Computed values

cubic Cu5 Ti1 (space group F-43m, #216), +1.5% [110] uniaxial strain; DFT (PBEsol); volume 12.4 A^3/atom
monoclinic S3 Te5 Ti4 (space group Cm, #8); rev-vdW-DF2; volume 24.8 A^3/atom
La3Ni2 (space group I4/mmm); DFT (PBEsol); volume 24.2 A^3/atom
FeCo8 (space group I4/mmm); EAM (force field); volume 11.2 A^3/atom
spinel CdIn2O4 (space group Fd-3m); DFT (PBEsol); volume 13.8 A^3/atom; vs measured: volume 13.75 Å³/atom (diffraction)
CsGdO2 (space group P63/mmc); DFT (PBEsol); volume 18.5 A^3/atom
rhombohedral Al1 O6 Sc1 Zn3 (space group R3m, #160); DFT (PBEsol); volume 11.1 A^3/atom
trigonal Mg2 S4 Si1 (space group P-3m1, #164); DFT (r2SCAN); volume 19.9 A^3/atom
orthorhombic Ca1 Ga1 La1 Sn1 (space group Amm2, #38); SG4; volume 28.4 A^3/atom
Ca3SiO (space group Pnma), -0.75% uniaxial strain along [100]; MACE-MPA-0 (machine-learned potential); volume 21.5 A^3/atom; vs measured: unstrained Ca3SiO (Pnma): volume 20.98 Å³/atom (diffraction)
orthorhombic Cu2 Se3 (space group Cmcm, #63); rev-vdW-DF2; volume 21.3 A^3/atom
orthorhombic Pt1 Si1 Ta1 (space group Cmcm, #63); PET-OMat-S (machine-learned potential); volume 15.5 A^3/atom